Computed values

* CoNi4Cu4In3 (space group P3m1, No. 156), at 3 GPa: DFT-PBEsol volume 12.8 Å³/atom
* K2CaZrSe4 (space group P2/m, No. 10): hybrid DFT (HSE06) calculated minimum direct energy gap 1.597 eV
* NbNi2Al8 (space group Immm, No. 71), +1.5% biaxial strain in the (100) plane: hybrid DFT (HSE06) density of electronic states g(E) within roughly 0.4 eV on either side of the Fermi level 0.240 states/eV per atom, ΔE vs. the undeformed cell 4.082 meV/atom, average in-plane normal stress (+ tensile, − compressive) 2.917 GPa
* Ir4Sb4TeS3 (space group R3), on the lattice of Ir4Bi4TeS3: DFT (r2SCAN) strong-absorption onset (α = 10 μm⁻¹) 1.808 eV, reflectivity at 589 nm 49.21 %, index of refraction at 589 nm 5.376, k (589 nm) 1.298, index of refraction at 193 nm 1.697, k (193 nm) 2.390
* Cs2PdS2 (space group Immm, No. 71), on the lattice of Cs2PdSe2: hybrid DFT (HSE06) calculated minimum direct energy gap 2.437 eV
* Pd5Ag2Te (space group I4mm, No. 107): SevenNet-0 (machine-learned potential) elastic stiffness c44 34.47 GPa, Hill-averaged Poisson ratio 0.416
* Mg2SnSi2O8 (space group C2/m, No. 12): DFT (r2SCAN) electron band mass 0.41 mₑ
* Cd3Y4Fe2 (space group P2/m): DFT-PBEsol (remark: without LO-TO splitting) top zone-centre optical mode 293 1/cm
* C26H16 (space group P-1), at 2 GPa: vdW-DF2 calculated bandgap energy 0.00 eV [experiment: C26H16 (P-1) at ambient pressure: optical gap = 1.4 eV (lowest singlet exciton)]
* ZnIn2SnSb4 (space group Pmm2, No. 25): DFT-PBEsol ΔE relative to the I-42m configuration 15.89 meV/atom
* Sc4GeSe3 (space group Fmmm, No. 69): DFT (LDA) density of electronic states g(E) within roughly 0.4 eV on either side of the Fermi level 0.434 states/eV per atom
* HfVMo2N2 (space group Amm2, No. 38): DFT-PBEsol volume 12.4 Å³/atom
* Sr2Mn4PbSi3 (space group Amm2): DFT-PBEsol mass density 6.197 g/cm^3, nearest-neighbor distance averaged over all atoms 2.546 Å, length of lattice vector a 5.803 Å, unit-cell parameter b 5.746 Å, unit-cell edge length c 11.03 Å, average of the 4 shortest interatomic distances from the Pb site 2.629 Å
* AlB5N3P3 (space group Cm, No. 8): DFT (r2SCAN) volume 9.4 Å³/atom
* Ba3ScAlO6 (space group Cmmm, No. 65): DFT-PBEsol volume 15.4 Å³/atom
* BiRuF6 (space group R-3): DFT-PBEsol volume 15.1 Å³/atom